Simulation summary

## trigonal TaWN₂ (P3m1, trigonal), cell parameters taken from WMoN₂
vdW-DF-cx results
DOS near EF (about ±0.2 eV): 0.752 states/eV per atom
mean magnitude of the group velocity on the Fermi surface: 2.687 10⁵ m/s

## B1 hafnium carbide
PBEsol results
DOS near EF (about ±0.2 eV): 0.144 states/eV per atom
modulus of rigidity (Hill average): 191.4 GPa
E_VRH: 459.4 GPa
c11: 553.0 GPa
c12: 106.6 GPa
c44: 172.7 GPa
measured: shear modulus = 179 GPa (rock salt), Young's modulus = 464 GPa, C11 = 500 GPa, C12 = 114 GPa (B1 NaCl, 298 K), C44 = 180 GPa

## Zr2CN (P4/mmm)
PBE results
DOS near EF (about ±0.2 eV): 0.250 states/eV per atom
mean magnitude of the group velocity on the Fermi surface: 8.047 10⁵ m/s

## B2 PdCu (Pm-3m), +2% uniaxial strain along [110]
r2SCAN results
remark: doubtful
DOS near EF (about ±0.2 eV): 0.583 states/eV per atom

## Cu3Au-type Ir₃Zr
SCAN results
DOS near EF (about ±0.2 eV): 0.620 states/eV per atom
mean magnitude of the group velocity on the Fermi surface: 5.441 10⁵ m/s

## AlB2-type TaB2 (P6/mmm), +1.8% shear strain between [1-100] and [0001]
r2SCAN results
DOS near EF (about ±0.2 eV): 0.317 states/eV per atom
mean magnitude of the group velocity on the Fermi surface: 9.074 10⁵ m/s
free-carrier plasma energy averaged over all directions: 9.279 eV
orientationally averaged ρλ figure of merit: 5.781 10⁻¹⁶ Ω m²
strain energy per atom: 2.124 meV/atom
τ: 4.076 GPa

## antiperovskite InNi₃N
PBE results
DOS near EF (about ±0.2 eV): 0.358 states/eV per atom

## SrCdSi (P-6m2)
r2SCAN results
DOS near EF (about ±0.2 eV): 0.353 states/eV per atom
mean magnitude of the group velocity on the Fermi surface: 4.341 10⁵ m/s
modulus of rigidity (Hill average): 30.94 GPa
E_VRH: 76.17 GPa
c11: 113.3 GPa
c12: 36.63 GPa

## BaFe2P2 (I4/mmm)
SCAN results
DOS near EF (about ±0.2 eV): 0.488 states/eV per atom

## AlB2-type zirconium diboride, under biaxial strain of -2.4% in the (11-20) plane
PBEsol results
DOS near EF (about ±0.2 eV): 0.099 states/eV per atom
free-carrier plasma energy averaged over all directions: 4.516 eV
orientationally averaged ρλ figure of merit: 22.68 10⁻¹⁶ Ω m²
strain energy per atom: 23.62 meV/atom
average in-plane stress (tensile positive): -16.46 GPa

## hexagonal Mo₃RuN₄ (P-6m2, hexagonal), cell parameters taken from TaMo₃N₄
r2SCAN+SOC results
DOS near EF (about ±0.2 eV): 0.527 states/eV per atom

## α-titanium (P6₃/mmc, hexagonal)
LDA results
DOS near EF (about ±0.2 eV): 1.110 states/eV per atom
mean magnitude of the group velocity on the Fermi surface: 2.492 10⁵ m/s
free-carrier plasma energy averaged over all directions: 3.941 eV
ab-plane unscreened plasma frequency: 3.915 eV
ωp ∥ c: 3.990 eV
orientationally averaged ρλ figure of merit: 11.28 10⁻¹⁶ Ω m²
measured: plasma energy = 2.52 eV (Drude fit by eye to infrared optical constants)

## Cu3Au-type SnPt₃
AM05 results
DOS near EF (about ±0.2 eV): 0.296 states/eV per atom
mean magnitude of the group velocity on the Fermi surface: 3.162 10⁵ m/s

## trigonal ordered W₀.₅Mo₀.₅Ge₀.₅Si₀.₅ (P3m1, trigonal)
r2SCAN results
DOS near EF (about ±0.2 eV): 0.333 states/eV per atom
mean magnitude of the group velocity on the Fermi surface: 4.324 10⁵ m/s
free-carrier plasma energy averaged over all directions: 3.568 eV
ab-plane unscreened plasma frequency: 3.163 eV
ωp ∥ c: 4.265 eV
orientationally averaged ρλ figure of merit: 18.78 10⁻¹⁶ Ω m²

## tetragonal CuZr (P4/nmm, tetragonal)
PBEsol results
DOS near EF (about ±0.2 eV): 0.587 states/eV per atom
mean magnitude of the group velocity on the Fermi surface: 4.965 10⁵ m/s
free-carrier plasma energy averaged over all directions: 5.021 eV
ab-plane unscreened plasma frequency: 5.256 eV
ωp ∥ c: 4.515 eV
orientationally averaged ρλ figure of merit: 10.59 10⁻¹⁶ Ω m²

## trigonal InBP₂ (P3m1, trigonal)
r2SCAN+rVV10 results
DOS near EF (about ±0.2 eV): 0.085 states/eV per atom

## trigonal NbTaC (P3m1, trigonal)
WC results
DOS near EF (about ±0.2 eV): 0.300 states/eV per atom

## cubic silver (Ag) (Fm-3m, cubic), under biaxial strain of +1.5% in the (001) plane
SCC-DFTB (tight binding) results
DOS near EF (about ±0.2 eV): 0.339 states/eV per atom
mean magnitude of the group velocity on the Fermi surface: 11.65 10⁵ m/s
strain energy per atom: 0.963 meV/atom
average in-plane stress (tensile positive): 0.546 GPa

## cubic InRu₂W (Fm-3m, cubic)
r2SCAN+SOC results
DOS near EF (about ±0.2 eV): 1.184 states/eV per atom
mean magnitude of the group velocity on the Fermi surface: 1.840 10⁵ m/s

## B1 scandium monosulfide, at p = 7.5 GPa
LDA results
DOS near EF (about ±0.2 eV): 0.453 states/eV per atom
mean magnitude of the group velocity on the Fermi surface: 8.095 10⁵ m/s
modulus of rigidity (Hill average): 74.42 GPa
E_VRH: 191.6 GPa
c11: 375.8 GPa
c12: 37.01 GPa

## cubic In₂Au (Fm-3m, cubic)
PBEsol results
DOS near EF (about ±0.2 eV): 0.342 states/eV per atom
mean magnitude of the group velocity on the Fermi surface: 11.59 10⁵ m/s
free-carrier plasma energy averaged over all directions: 7.340 eV
orientationally averaged ρλ figure of merit: 11.30 10⁻¹⁶ Ω m²

## cubic IrMo₃ (Pm-3n, cubic)
r2SCAN results
remark: doubtful
DOS near EF (about ±0.2 eV): 1.020 states/eV per atom

## cubic CdLi (Fd-3m, cubic), cell parameters taken from LiAl
LDA (VWN) results
DOS near EF (about ±0.2 eV): 0.294 states/eV per atom
mean magnitude of the group velocity on the Fermi surface: 10.99 10⁵ m/s

## trigonal HfTiCN (P3m1, trigonal)
revPBE results
DOS near EF (about ±0.2 eV): 0.385 states/eV per atom
mean magnitude of the group velocity on the Fermi surface: 4.112 10⁵ m/s

## CsCdH3 (Pm-3m)
PW91 results
DOS near EF (about ±0.2 eV): 0.077 states/eV per atom

## RuWN (P4/nmm)
LAK results
DOS near EF (about ±0.2 eV): 0.683 states/eV per atom

## orthorhombic SbAl (Pmmn, orthorhombic)
r2SCAN results
remark: doubtful: it relaxed to a cell whose proportions differ from the given one's by over 8%
DOS near EF (about ±0.2 eV): 0.375 states/eV per atom
mean magnitude of the group velocity on the Fermi surface: 9.304 10⁵ m/s
free-carrier plasma energy averaged over all directions: 6.408 eV
orientationally averaged ρλ figure of merit: 12.94 10⁻¹⁶ Ω m²

## alpha-hafnium, under biaxial strain of +2% in the (0001) plane
AM05 results
DOS near EF (about ±0.2 eV): 0.763 states/eV per atom
mean magnitude of the group velocity on the Fermi surface: 4.124 10⁵ m/s
strain energy per atom: 11.33 meV/atom
average in-plane stress (tensile positive): 4.158 GPa

## D022 vanadium trialuminide (I4/mmm, tetragonal), -1.6% [110] uniaxial strain
PBEsol results
remark: doubtful
DOS near EF (about ±0.2 eV): 0.200 states/eV per atom

## B1 hafnium nitride, under biaxial strain of +2% in the (001) plane
PBEsol results
DOS near EF (about ±0.2 eV): 0.308 states/eV per atom
mean magnitude of the group velocity on the Fermi surface: 10.65 10⁵ m/s
free-carrier plasma energy averaged over all directions: 9.060 eV
ab-plane unscreened plasma frequency: 8.976 eV
ωp ∥ c: 9.226 eV
orientationally averaged ρλ figure of merit: 6.716 10⁻¹⁶ Ω m²
measured: HfN (Fm-3m): plasma energy = 8.01 eV (film, 295 K, Drude-Lorentz fit to published optical spectra), plasma energy = 8.09 eV (film, 295 K, Drude-Lorentz fit to published optical spectra)

## ZrWN (P4/nmm)
r2SCAN results
DOS near EF (about ±0.2 eV): 0.842 states/eV per atom
free-carrier plasma energy averaged over all directions: 4.190 eV
ab-plane unscreened plasma frequency: 4.647 eV
ωp ∥ c: 3.080 eV
orientationally averaged ρλ figure of merit: 9.922 10⁻¹⁶ Ω m²
product of resistivity and electron mean free path in the ab plane: 8.338 10⁻¹⁶ Ω m²

## cubic rhenium trioxide, (111) plane strained biaxially by -3%, remaining dimensions unchanged
PBEsol results
remark: doubtful
DOS near EF (about ±0.2 eV): 0.198 states/eV per atom